Simulation summary

compound & space group & system & theory & remark & result & observed \\
\hline
ScTaGe$_2$Te$_2$ & P4mm, tetragonal & neutral point defect $\mathrm{V_{Te}}$ (5-fold site), 24-atom cell & GGA-PBEsol & - & average outward breathing displacement of the defect's nearest neighbours 0.012 angstrom; maximum host-atom displacement 0.095 angstrom & - \\
Sn2Si5C & P-42m & - & GGA-PBEsol & - & formation energy per atom 0.4 eV/atom & - \\
zinc-blende GaP & F-43m & (110) surface, 5.8 Å film & GGA-PBEsol & - & electron affinity 5.1 eV & electron affinity = 3.45 eV (single crystal, (110) face, cleaved surface, approximate preliminary value, photoemission) \\
YSc$_2$N$_3$ & Immm, orthorhombic & - & GGA-PBE & - & formation energy per atom -1.8 eV/atom & - \\
Co$_2$PBr & P$\bar{6}$m2, hexagonal & (11$\bar{2}$0)-oriented surface, 9.8 Å film & GGA-PBEsol & - & electron work function 4.9 eV & - \\
B2 IrAl & - & (110)-oriented surface, 12.7 Å film & GGA-PBE & - & electron work function 5.0 eV & - \\
GeSeS & I2$_1$2$_1$2$_1$, orthorhombic & - & GGA-PBEsol & doubtful & harmonic average of the effective mass of holes over crystal directions 0.469 mₑ & - \\
wurtzite magnesium telluride & - & (10$\bar{1}$0)-oriented surface, 12.0 Å film & WC & - & electron affinity 3.5 eV & - \\
Hf5ZrN6 & P2/m & - & GGA-PBEsol & - & electronic DOS in a window of about ±0.4 eV centered on the Fermi energy 0.292 states/eV per atom & - \\
monoclinic NaOH & P21/m & (010) surface, 15.2 Å film & r²SCAN & - & calculated lowest direct band-gap energy E$_{dir}$ 3.222 eV & - \\
GST & Cm, monoclinic & (010)-oriented surface, 12.2 Å film & HSE & - & electron affinity 4.1 eV & - \\
boron nitride & Fmm2, orthorhombic & 2D form, 4 layers & HSE06@PBE & - & calculated E$_{gap}$ 5.0 eV & BN (hexagonal monolayer, P63/mmc): optical gap = 6.1 eV (monolayer, film, 10 K, deep-UV reflectance) \\